Simulation summary

Crystal; Space group; Case; experiment; Functional; Remark; Result
VSn3SSe7; P3m1; -; -; LDA; -; volume 22.7 A^3/atom
CsPbSb (cesium lead antimonide); P6_3mc; -; -; vdW-DF-C09; -; "directionally averaged hole effective mass (harmonic mean) 0.312 m₀; G_Hill 11.46 GPa; Hill-averaged Young's modulus 29.43 GPa; second-order elastic constant C11 35.79 GPa; second-order elastic constant C12 18.25 GPa"
HfNb3C2P2; P3m1; -; -; MACE-MPA-0 (machine-learned potential); -; lowest optical-branch frequency at the BZ center (negative for an imaginary mode) 91.38 1/cm
Ba2InSbP; P2_1/m; -; -; SCAN; -; density of states within about 0.2 eV of the Fermi energy 0.453 states/eV per atom
ZrTeFI; P1; -; -; LDA; -; CBM effective mass 0.49 m₀
Fe2Cu3Ge (iron copper germanide); P6_3/mmc; -; -; WC; -; volume 12.3 A^3/atom
DyZnSi (dysprosium zinc silicide); P-6m2; -; -; PBEsol; -; "crystal density 7.377 g/cm3; ⟨d_NN⟩ 2.600 Å; lattice parameter along the a axis 4.079 Å; unit-cell parameter c 3.999 Å; Dy-site bond length averaged over the 12 nearest neighbours 3.089 Å"
chalcopyrite CdSnP2; -; (001) in-plane biaxial strain of +1.5%; unstrained CdSnP2 (I-42d): band gap = 1.17 eV; HSE06; -; "theoretical lowest direct band-gap energy E_dir 1.079 eV; strain energy 2.808 meV/atom; average in-plane stress (tensile positive) 1.246 GPa"
Mg2SiO4; Cmc2_1; -; -; r2SCAN; doubtful; directionally averaged hole effective mass (harmonic mean) 1.330 m₀
Ti5In4Si (titanium indium silicide); P4/mmm; -; -; MACE-MPA-0 (machine-learned potential); -; "G_Hill 48.21 GPa; Hill-averaged Young's modulus 125.0 GPa; second-order elastic constant C11 157.7 GPa; second-order elastic constant C12 60.06 GPa; second-order elastic constant C13 82.90 GPa; second-order elastic constant C33 154.0 GPa"
K2TaNbO6; Cm; -; -; GW (G0W0 from r2SCAN); -; theoretical lowest direct band-gap energy E_dir 3.789 eV
Ga3AlBSb5; R3m; -; -; r2SCAN; -; "lattice parameter along the a axis 4.224 Å; unit-cell parameter c 52.10 Å; crystal density 5.294 g/cm3; ⟨d_NN⟩ 2.544 Å; d_min(Ga–first shell) 2.614 Å; longest Ga bond length in the first coordination shell 2.645 Å"
intermetallic HgCu5; P-62m; -; -; HSE06; -; bulk modulus K 114 GPa
intermetallic RhAl5; P-3m1; -; -; r2SCAN; -; volume 15.4 A^3/atom
intermetallic V3Zn2; I4/mmm; +1.5% [110] uniaxial strain; -; BLYP; -; density of states within about 0.2 eV of the Fermi energy 0.813 states/eV per atom
intermetallic NiFe; P4_2/mmc; relaxed from Pmmm; Fe0.5Ni0.5 (alloy, Fm-3m): ordered moment = 2.6 μB (for Fe, neutron diffraction and magnetometry); MS-B86bl; -; "density of states within about 0.2 eV of the Fermi energy 0.551 states/eV per atom; spin polarisation near the Fermi level -47.93 %; largest on-site spin moment 2.873 μB"